Simulation summary

compound & symmetry & case & functional & remark & result & observed \\
\hline
orthorhombic MoZr$_3$ & Immm, no. 71 & - & EAM (force field) & - & lowest ω$_{opt}$(Γ) (< 0 if imaginary) -68.88 cm-1 & - \\
orthorhombic AgTaTe$_3$ & Cmcm, no. 63 & - & r2SCAN & - & density of states within about 0.2 eV of the Fermi energy 0.129 states/eV per atom & - \\
trigonal C$_3$HfTi$_2$ & P3m1, no. 156 & - & MS0 & - & formation energy -0.21 eV per atom & - \\
monoclinic Ba$_2$Br$_2$O$_2$Zn & C2/m, no. 12 & - & r2SCAN+D3(BJ)-ATM & - & ε(0) 10.3 & - \\
orthorhombic NiOZr$_3$ & Cmcm, no. 63 & - & HSE06 & without LO-TO splitting & ω$_{max}$(Γ) 432 cm-1 & - \\
rhombohedral NbS$_2$ & R$\bar{3}$m, no. 166 & -0.5% biaxial strain parallel to (0001) & r2SCAN+D3(BJ) & without LO-TO splitting & ω$_{max}$(Γ) 406 cm-1 & unstrained NbS2 (3-layer polytype, R3m): highest zone-centre phonon = 450 cm⁻¹ (Raman spectroscopy) \\
tetragonal PdTa$_2$ & P4/nmm, no. 129 & applied [001]–[100] shear of +1.5% & rev-vdW-DF2 & - & density of states within about 0.2 eV of the Fermi energy 0.810 states/eV per atom & - \\
rhombohedral ordered GaP$_{0.8}$Sb$_{0.2}$ & R3m, no. 160 & - & HISS+SOC & doubtful & average electron effective mass 0.21 m_0 & - \\
HfZrCN & Pmma & - & PET-MAD-S 1.6 (machine-learned potential) & without LO-TO splitting & ω$_{max}$(Γ) 702 cm-1 & - \\
orthorhombic Mo$_2$Si$_3$Ti & Amm2, no. 38 & +0.75% axial strain in the [010] direction & MACE-MPA-0 (machine-learned potential) & - & energy relative to the unstrained structure 0.972 meV per atom; σ$_{uniaxial}$ (tensile > 0) 2.931 GPa & - \\
orthorhombic SSeSi & I2$_1$2$_1$2$_1$, no. 24 & - & HSE06 & - & computed band gap E$_g$ 3.60 eV & - \\
monoclinic Ca$_2$Se$_5$W & C2, no. 5 & - & r2SCAN & without LO-TO splitting & ω$_{max}$(Γ) 310 cm-1 & - \\